Simulation summary

Q: What does PET-OMat-S (machine-learned potential) give for L12 Pd₃Fe?
A: The volume is 14.7 Å³ per atom.

Q: What does DFT-r2SCAN give for ordered Zr₀.₅Ti₀.₅SnS₄ (space group C2/m)?
A: The volume is 22.9 Å³ per atom.

Task: estimate the DFT-r2SCAN result for Ruddlesden-Popper Sr₂MnO₄.
Answer: volume 12.8 Å³ per atom
In experiments on it, the volume is 12.80 Å³/atom (diffraction).

Q: What does MACE-MPA-0 (machine-learned potential) give for lanthanum scandate (space group P2₁/m)?
A: The volume is 16.3 Å³ per atom.
Experiment gives LaScO3 (Pnma) a volume of 13.31 Å³/atom (diffraction).

Q: What does r²SCAN+rVV10 give for ordered Mg₀.₅Cd₀.₅Te (space group Cm)?
A: The volume is 34.0 Å³ per atom.

Q: What does DFT-PBEsol give for γ′-Cu₃Al (-2% biaxial strain in the (001) plane)?
A: The volume is 11.7 Å³ per atom.

Task: estimate the DFT-PBE result for tantala (space group Pmm2) (-2% biaxial strain in the (001) plane).
Answer: volume 12.4 Å³ per atom
As measured, unstrained Ta2O5 (Pmmm) has a volume of 12.73 Å³/atom (diffraction).

Task: estimate the PBE+D3(BJ) result for cadmium selenide (space group P3₂21).
Answer: volume 24.1 Å³ per atom
In the lab, CdSe (P63mc) shows a volume of 28.05 Å³/atom (diffraction).

Task: estimate the PET-OMat-S (machine-learned potential) result for Ca₂FeMoBi₄ (space group P4̄m2) (at 6 GPa).
Answer: volume 24.0 Å³ per atom

Q: What does DFT-PBE give for Cd₂Bi (space group P6₃/mmc)?
A: The volume is 27.2 Å³ per atom.

Q: What does DFT-r2SCAN give for ZrRuP (space group Pnma) (+0.5% uniaxial strain along [001])?
A: The volume is 15.3 Å³ per atom.

Task: estimate the DFT-PBE result for CuGaSi (space group P4/nmm) (-3% biaxial strain in the (001) plane).
Answer: volume 16.0 Å³ per atom

Task: estimate the DFT-PBEsol result for GaAlO₃ (space group Pnma).
Answer: volume 8.9 Å³ per atom

Q: What does PET-MAD-S 1.6 (machine-learned potential) give for Sr₂PbTiO₆ (space group P4mm) (+0.5% uniaxial strain along [100])?
A: The volume is 13.9 Å³ per atom.

Task: estimate the DFT-PBEsol result for manganese sesquioxide (space group Cmcm).
Answer: volume 10.6 Å³ per atom
As measured, Mn2O3 (Ia-3) has a volume of 10.44 Å³/atom (diffraction).

Task: estimate the DFT-PBEsol result for iron chromium sulfide (space group Fd3̄m) (-1.2% uniaxial strain along [110]).
Answer: volume 16.2 Å³ per atom
As measured, unstrained FeCr2S4 (Fd-3m) has a volume of 17.85 Å³/atom (diffraction).